Calculated properties

At the rev-vdW-DF2 level, WTa2S4Se2 in P-6m2 shows a volume of 20.2 Å³/atom.
At the r²SCAN level, NiMo5 in No. 12 shows a volume of 15.0 Å³/atom.
At the PET-OMAD-S (machine-learned potential) level, SnAu2Sb in No. 123 shows a volume of 22.7 Å³/atom.
According to PBEsol, ScYLi2S4 in No. 10 has a volume of 18.5 Å³/atom.
At the r²SCAN level, Zr2Ta3Cr in R-3m shows a volume of 18.9 Å³/atom.
At the SOGGA level, CuCoRuTa in No. 47 shows a volume of 12.8 Å³/atom.
According to PET-OMAD-S+D3(BJ) (machine-learned potential), Ba5Se4Te in No. 87 has a volume of 35.1 Å³/atom.
According to MS0, CrS (chromium(II) sulfide) in No. 194 (remark: not the ground state; doubtful) has a volume of 15.7 Å³/atom. When it is measured, the volume is 14.81 Å³/atom (diffraction).
At the r²SCAN+D3(BJ)-ATM level, TaV2C2 in No. 15 shows a volume of 11.0 Å³/atom.
According to r²SCAN+D3(BJ), PtSSe in P3m1 (-1% uniaxial strain along [11-20]) has a volume of 19.8 Å³/atom.
According to PET-MAD-S 1.6 (machine-learned potential), Ca2Cs4Cl4IBr3 in No. 38 (-0.5% uniaxial strain along [010]) has a volume of 38.6 Å³/atom.
According to r²SCAN, CdCu2SiSe3Te in No. 8 has a volume of 23.8 Å³/atom.
At the LDA level, C4H4GaI3N2 in P-1 shows a volume of 17.9 Å³/atom. In experiments on it, the volume is 19.56 Å³/atom (123 K, diffraction).
At the PBEsol level, SnNi5 in No. 155 (spins ferromagnetic) shows a volume of 11.8 Å³/atom.
According to PBEsol, Ga2LaAg3O6 in No. 12 has a volume of 13.8 Å³/atom.
At the PBEsol level, PdSrH6 in No. 166 shows a volume of 9.9 Å³/atom.
According to r²SCAN-L, Pd2Ag3Rh in No. 123 has a volume of 16.2 Å³/atom.
At the PET-OMat-S (machine-learned potential) level, In2Rh4HfSi in No. 123 (-1% biaxial strain in the (001) plane) shows a volume of 15.9 Å³/atom.
According to r²SCAN+rVV10, Ti3AsO2 in No. 164 has a volume of 11.9 Å³/atom.
At the vdW-DF3-opt1 level, Cd3N2 in P-3m1 shows a volume of 15.1 Å³/atom.
According to PBEsol, Mo2V in No. 139 has a volume of 14.4 Å³/atom.
At the HSE03+SOC level, SnPt2Si2 in No. 194 shows a volume of 17.5 Å³/atom.
According to PET-OMat-S+D3(BJ) (machine-learned potential), W3MoS8 in No. 44 has a volume of 17.6 Å³/atom.
At the PET-MAD-S 1.6+D3(BJ) (machine-learned potential) level, GaZnF5 in No. 71 shows a volume of 12.3 Å³/atom.